Simulation summary

The (100) surface plane of ordered Mg$_{0.4}$Zn$_{0.6}$S$_{0.2}$Se$_{0.8}$ (space group No. 44) (8.0 Å film) was studied in hybrid DFT (HSE06), where its calculated E$_{gap}$ equals 3.22 eV.

The (010) surface plane of Ag$_{5}$Cu (space group No. 38) (8.4 Å film) was studied in PET-OMAD-S (machine-learned potential), where its specific surface energy equals 1.21 J/m².

Within vdW-DF-C09, a neutral Zn vacancy in Sr2ZnGeN (space group P-1) (30-atom cell) is found to have a density of states within about 0.4 eV of the Fermi energy of 0.207 states/eV per atom.

Within DFT (LDA), cadmium on the silicon site in wurtzite-stannite CZSiS (1 in 4) is found to have a calculated largest E$_{g}$ near the Fermi energy of 1.265 eV and a calculated E$_{LUMO}$ − E$_{HOMO}$ of 0.000 eV. As measured, undoped Cu2ZnSiS4 (wurtz-stannite, Pmn21) has a band gap of 3.1 eV (indirect, E parallel to c, extrapolated to 0 K).

The (010) surface plane of AuLaS$_{2}$ (space group No. 12) (9.2 Å film) was studied in DFT-PBEsol, where its CBM depth below vacuum equals 3.73 eV.

A neutral B interstitial in Mo2RhPt (space group P4/mmm) (32-atom cell) was studied in HISS, where its density of states within about 0.4 eV of the Fermi energy equals 0.458 states/eV per atom.

The (100) surface plane of MoTa$_{2}$ (space group No. 12) (16.0 Å film) was studied in hybrid DFT (HSE06), where its density of states within about 0.2 eV of the Fermi energy equals 0.780 states/eV per atom.

A neutral molybdenum-on-tantalum antisite (next to 8 Ta) in MoTa$_{7}$ (space group No. 229) (32-atom cell) was studied in DFT (r2SCAN), where its average nearest-neighbor outward relaxation at the defect site equals -0.047 Å and its maximum host-atom displacement Δr$_{max}$ equals 0.051 Å.

Within HISS, Ni$_{7}$Pd$_{3}$ (space group No. 187) is found to have a density of states within about 0.4 eV of the Fermi energy of 0.297 states/eV per atom, a spin polarization around the Fermi energy of -33.44 % and a maximum atom-resolved spin moment of 1.280 μB.

AsClSr$_{2}$ (space group No. 166) was studied in HISS, where its electron band mass equals 0.32 mₑ.

AlSiTa$_{4}$ (space group No. 97) was studied in DFT (r2SCAN), where its E$_{f}$ equals -0.42 eV atom⁻¹.

Within DFT (r2SCAN), Ag$_{3}$AuMg$_{2}$Y$_{2}$ (space group No. 107) is found to have a bulk modulus B of 70 GPa.

A neutral vacancy on the molybdenum sublattice in molybdenum(III) bromide (space group No. 59) (32-atom cell) was studied in r2SCAN+rVV10, where its net spin magnetization integrated over the cell equals 0.000 μB and its maximum atom-resolved spin moment equals 2.218 μB.

Within hybrid DFT (HSE06), a neutral vacancy on the oxygen sublattice in BaMgO$_{2}$ (space group No. 152) (36-atom cell) is found to have a calculated largest E$_{g}$ near the Fermi energy of 2.804 eV and a calculated E$_{LUMO}$ − E$_{HOMO}$ of 2.075 eV.

Within hybrid DFT (HSE06), magnesium telluride (space group No. 136) is found to have a cell volume per atom of 35.3 Å³/atom. Measurements on MgTe (P63mc) find a volume of 32.42 Å³/atom (diffraction).

The neutral thallium self-interstitial in FrInTl$_{2}$ (space group No. 11) (32-atom cell) was studied in HSE12s, where its density of states within about 0.4 eV of the Fermi energy equals 0.416 states/eV per atom.

Within DFT (LDA), antimony on the tin site in BiCu$_{3}$Sn$_{2}$ (space group No. 194) (1 in 12) (remark: doubtful: it includes the strain energy of another functional's geometry) is found to have a substitution energy E$_{sub}$ of -0.01 eV.

F$_{2}$O$_{3}$Sr$_{2}$Ti (space group No. 129) was studied in SevenNet-l3i5 (machine-learned potential), where its lowest q = 0 optical phonon frequency ν$_{opt}$ (minus sign if imaginary) equals 44.42 cm^-1.

Within hybrid DFT (HSE06), the (110) surface of In2NAs (space group Pmc21) (6.7 Å film) is found to have a calculated direct band gap of 1.536 eV.

CaLaNi$_{8}$Sr$_{2}$ (space group No. 160) was studied in DFT-PBEsol, where its cell volume per atom equals 15.7 Å³/atom.

Within hybrid DFT (HSE06), indium on the germanium site in Ge$_{4}$TaZr$_{5}$ (space group No. 83) (1 in 12) is found to have a density of states within about 0.4 eV of the Fermi energy of 0.532 states/eV per atom.

Within DFT (r2SCAN), the (100) surface of LaIr2SnSb (space group P4/nmm) (4.4 Å film) is found to have a nearest-neighbor distance averaged over all atoms of 2.670 Å, an extent of the slab's atomic coordinates along the surface normal of 3.377 Å and a minimum nearest-neighbour distance of 2.533 Å.

The (111) surface of Hf3Si (space group Pm-3m) (7.3 Å film) was studied in DFT-PBEsol, where its work function equals 4.21 eV.

The (101) surface plane of TiZn (space group No. 123) (13.5 Å film) was studied in DFT (LDA) (remark: doubtful: it includes the strain energy of another functional's geometry), where its specific surface energy equals 2.05 J/m².

Within DFT (r2SCAN), a nanosheet of InS$_{3}$Sc is found to have a VBM depth below vacuum of 6.77 eV.

A neutral vacancy on the antimony sublattice (site 1 of 3) in ordered Ga$_{0.25}$Al$_{0.75}$As$_{0.625}$Sb$_{0.375}$ (space group No. 8) (48-atom cell, from the pure elements) was studied in TM (remark: doubtful: it includes the strain energy of another functional's geometry), where its energy of formation equals 2.94 eV.

A neutral vacancy on the gallium sublattice in ordered In$_{0.75}$Ga$_{0.25}$As (space group No. 25) (32-atom cell, from the pure elements) was studied in PET-OMat-S (machine-learned potential), where its energy of formation equals 2.99 eV.

The (110) surface plane of manganese aluminum (space group No. 221) (10.3 Å film) was studied in optB86b-vdW, where its work function equals 4.70 eV.

The (100) surface plane of La$_{7}$Sr (space group No. 71) (9.2 Å film) was studied in r2SCAN+SOC, where its density of states within about 0.2 eV of the Fermi energy equals 1.551 states/eV per atom.

Within HSEsol, the (010) surface of Ag2In5Sn (space group Cm) (6.4 Å film) (remark: doubtful) is found to have a work function of 4.20 eV.

Within DFT-PBEsol, niobium on the zirconium site (16-fold site) in Al$_{2}$CuZr (space group No. 12) (1 in 9) is found to have a substitution energy E$_{sub}$ of 0.58 eV.

B substituting for N (next to 3 Ta and 2 Y) in YTa2N4 (space group Cmcm) (1 in 24) was studied in hybrid DFT (HSE06), where its substitution energy E$_{sub}$ equals 3.60 eV.